DFT results

With r2SCAN, we obtain for Ag4Cu8RhP3S16 [Cm] a net magnetic moment of 0.00 μB per atom.
With r2SCAN+rVV10, we obtain for ScRh3B [Pm-3m] a net magnetic moment of 0.00 μB per atom.
Calculations on the La9Sb5O5 (001) surface [P4/n] with r2SCAN yield an adsorption energy of whole NH3 in r2SCAN of -0.72 eV.
With r2SCAN, with faces that a learned potential relaxed and DFT didn't, we obtain for Li9Nb14S28 [P-1] a formation energy of a 5 nm particle, from slabs that a learned potential relaxed and DFT didn't of -1.300 eV per atom.
Calculations on Pb4SnTeS4 [R3m] with a search for surface states (r2SCAN) (remark: may differ on a face or cut of like energy; a narrow gap among heavy atoms, without spin-orbit coupling) yield a theoretical semilocal surface band gap of 0.53 eV.
With HSE06+D3, we obtain for a neutral S vacancy in PbS [Cmcm] a change of the net moment by a vacancy of 0.00 μB.
With r2SCAN, we obtain for Bi12In3TiO28 [P1] a bulk modulus of 103 GPa.
With r2SCAN, we obtain for a neutral Bi-site vacancy (V_Bi) in BiMg2O4 [C2/m] a change of the net moment by a vacancy of 0.00 μB.
With RPBE, we obtain for the (001) surface of Fe2Al3Si [P4mm] (slab: large) an adsorption energy of O by RPBE of -1.345 eV.
Calculations on CsRu2S2 [I4/mmm] with r2SCAN yield a net magnetic moment of 0.00 μB per atom.
Calculations on the Ag2MgGeTe4 (101) surface [I-42m] with r2SCAN+rVV10 yield a surface energy of 0.41 J/m².
Calculations on Ni2Ge3O8 [C2/m] with r2SCAN yield a shear modulus of 80 GPa and a Young's modulus of 207 GPa.
With r2SCAN, we obtain for Er2CoAl4Ge2 [I4/mmm] a volume of 17.9 Å³ per atom.
With r2SCAN+rVV10, we obtain for LiB6C [Amm2] a density of 2.35 g/cm³, an energy above competing phases of -39 meV/atom and a cohesive energy of 6.17 eV/atom.
With HSE06+D3, we obtain for Pb18MnTiO22 [I4] a volume of 17.6 Å³ per atom.
With RPBE, we obtain for the (151) surface of CaGd2Ni2Sn7 [Cmmm] (remark: on (151), next to Gd and Ni) an energy of H2's fragments side by side in RPBE of 0.24 eV.
In experiments on SbAsS3 (getchellite, P21/c), the density is 3.98 g/cm³ (synthetic, X-ray density). Calculations on SbAsS3 [Pnma] with r2SCAN+rVV10 yield a density of 4.11 g/cm³, an energy above competing phases of 36 meV/atom and a cohesive energy of 3.23 eV/atom.
With r2SCAN, we obtain for UMn6Ge6 [Immm] a density of 8.67 g/cm³, an energy above competing phases of 53 meV/atom, a cohesive energy of 3.90 eV/atom and a states at Fermi level of 0.61 per eV per atom.
With r2SCAN, we obtain for Ba4ZrTi3O12 [I4mm] a formation energy of -3.45 eV per atom.
With r2SCAN+rVV10, we obtain for Hf11N12 [P-1] a bulk modulus of 269 GPa.
Calculations on the Tm2Cu2Hg (110) surface [P4/mbm] with r2SCAN yield a surface energy of 1.36 J/m².
Calculations on Mn2Fe3Al3 [Cm] with r2SCAN yield a bulk modulus of 117 GPa.
Calculations on Y2Fe2B2C [C2/m] with r2SCAN yield a bulk modulus of 133 GPa.
With r2SCAN, we obtain for NiVO4 [Cmcm] a formation energy of -1.85 eV per atom.
Calculations on the ScVB4 (10-12) surface [P6/mmm] with r2SCAN yield a work function of 4.17 eV.
As measured, TiGe2 (Fddd) has a volume of 15.97 Å³/atom (diffraction). With r2SCAN, we obtain for TiGe2 [P6_222] a volume of 15.8 Å³ per atom.
Calculations on HfTi3Si2 [Fmm2] with r2SCAN yield a formation energy of -0.71 eV per atom.
Calculations on Cu2MgSnSe4 [I-4] with r2SCAN+rVV10, without spin-orbit coupling, over all directions yield a mean electron effective mass of 0.09 electron masses.
With r2SCAN+U, we obtain for the Zr9VO20 (110) surface [P1] (remark: may be polar) a surface energy of 0.93 J/m².
Calculations on VMo5 [Cmmm] with LDA yield a bulk modulus of 281 GPa.
Calculations on the DyAg4Cd (111) surface [F-43m] with RPA, on RPBE's structures yield an adsorption energy of CO in the RPA of -0.73 eV.
Calculations on SrPb7Ti12O32 [Cm] with HSE06+D3 yield a formation energy of -2.64 eV per atom.